Simulation summary

When SnGe7C2 (space group I-4m2) (+1.5% uniaxial strain along [100], other dimensions held) is calculated with PBEsol, the E_strain is 1.877 meV/atom and the uniaxial stress σ (positive in tension) is 2.071 GPa.

We ran PBEsol on GaAlV6 (space group #115) (biaxial ε_∥ = -1.5%, (001) plane) and found that its ε_zz (z normal to the (001) plane) is 3.113 %.

When CaZrPI (space group R3m) (on the lattice of SrZrPI) is calculated with r²SCAN, the calculated band gap is 0.00 eV.

We ran PBEsol on YO3 (space group #63) and found that its density of states N(E) averaged over approximately E_F ± 0.2 eV is 0.157 states/eV per atom.

When In2Co2Pd3 (space group #12) (biaxial ε_∥ = +1.5%, (100) plane) is calculated with PBEsol+DMFT, the max. long-lived d moment (PM state) is 1.335 μB, the largest unscreened (instantaneous) d-shell local moment is 1.764 μB and the quasiparticle mass renormalisation is 3.871.

We ran PBEsol on GaAlMn2 (space group #123) (keeping the Mn2CuGa lattice) and found that its total magnetic moment per atom is 1.15 Bohr magnetons per atom.

When Sn2Ge5Se7 (space group #166) is calculated with r²SCAN, the unit-cell edge length a is 4.043 Å, the cell parameter along the c axis is 69.82 Å, the ρ_calc is 5.812 g/cc, the average distance from each atom to its closest neighbor is 2.856 Å, the min. Ge–1NN distance is 2.824 Å and the longest Ge bond length in the first coordination shell is 2.828 Å.

We ran PBEsol on HfO2 (hafnium(IV) oxide) (space group #60) (uniaxial [001] strain of +0.75%) and found that its atomic volume is 12.2 Å³/atom. When unstrained HfO2 (P21/c) is measured, the volume is 11.53 Å³/atom (diffraction).

We ran MVS on ScCuBe2Te4 (space group #39) (remark: doubtful) and found that its harmonic average of the effective mass of holes over crystal directions is 1.073 m₀.

When Sr2Ca2AsBiO (space group #107) (biaxial ε_∥ = +3%, (110) plane) is calculated with HLE17, the optical absorption threshold at 10 per micron is 2.174 eV, the reflectivity R(λ = 589 nm) is 30.87 %, the n(589 nm) is 3.457, the n(193 nm) is 1.028 and the imaginary refractive index (193 nm) is 1.633.

When Mo5Ti3 (space group #65) is calculated with r²SCAN, the calculated band gap is 0.00 eV.

We ran r2SCAN+D3(BJ) on C4H10F4GeS2 (space group #14) (3 GPa) and found that its unit-cell edge length a is 6.657 Å, its unit cell dimension b is 10.86 Å, its cell parameter along the c axis is 11.31 Å, its ρ_calc is 2.433 g/cc, its average distance from each atom to its closest neighbor is 1.317 Å and its min. C–1NN distance is 1.081 Å. In the lab, C4H10F4GeS2 (P21/c) shows a = 7.115, b = 11.182 Å (single crystal, 120 K, single-crystal X-ray diffraction, on the paper's own axes).

When PdLa2As2 (space group #194) (biaxial ε_∥ = +3%, (0001) plane) is calculated with PBEsol, the atomic volume is 25.2 Å³/atom.

When VMo2S4 (space group C2/m) (+1.2% uniaxial strain along [001]) is calculated with PBEsol, the total magnetic moment per atom is 0.23 Bohr magnetons per atom.

We ran LDA on PtNiMg4S8 (space group #12) (uniaxial [100] strain of -1.6%) (remark: doubtful: the average over energy may be far from the value at the Fermi level itself, and can even change the other way) and found that its density of states N(E) averaged over approximately E_F ± 0.4 eV is 0.418 states/eV per atom.

When Cu2La2O5 (space group #55) is calculated with r²SCAN, the unit-cell edge length a is 5.438 Å, the unit cell dimension b is 10.50 Å, the cell parameter along the c axis is 3.894 Å, the ρ_calc is 7.242 g/cc, the average distance from each atom to its closest neighbor is 2.034 Å and the min. Cu–1NN distance is 1.897 Å. Experimentally, it has a = 5.549, b = 10.477, c = 3.88 Å (diffraction, on the paper's own axes).

When Pt2MnZr (space group #123) is calculated with MS2, the density of states N(E) averaged over approximately E_F ± 0.2 eV is 0.504 states/eV per atom, the Fermi velocity averaged over the Fermi surface is 4.151 10⁵ m/s, the spin polarisation in the vicinity of the Fermi level is -91.46 % and the largest on-site spin moment is 3.115 μB.

When Fe6BP2 (space group #189) (FM ordering) is calculated with HSE06, the total magnetic moment per atom is 1.65 Bohr magnetons per atom.

We ran LDA on Fe4Cd3Ge (space group P4/mmm) (on the lattice of Fe4Al3Ge) and found that its total magnetic moment per atom is 0.55 Bohr magnetons per atom.

When SrLu2HfO6 (space group R-3) (on the lattice of SrLa2HfO6) is calculated with HSE06, the calculated smallest valence-to-conduction band gap at the same k-point is 4.835 eV, the Voigt–Reuss–Hill shear modulus is 59.19 GPa, the E_Hill is 144.4 GPa, the C11 is 198.9 GPa, the C12 is 57.91 GPa and the C13 is 23.38 GPa.

When Pb7SiC4 (space group #156) is calculated with r2SCAN+rVV10, the density of states N(E) averaged over approximately E_F ± 0.4 eV is 0.290 states/eV per atom.

When Ge2SnSiO8 (space group #47) is calculated with GW (G0W0 from PBEsol), the calculated band gap is 3.77 eV.

When Zr5HfC3N3 (space group #8) is calculated with PET-MAD-S 1.6 (machine-learned potential), the E_f is -1.43 eV atom⁻¹.

When Pb3Mg2S3Se2 (space group #44) is calculated with r²SCAN, the harmonic average of the effective mass of holes over crystal directions is 0.266 m₀.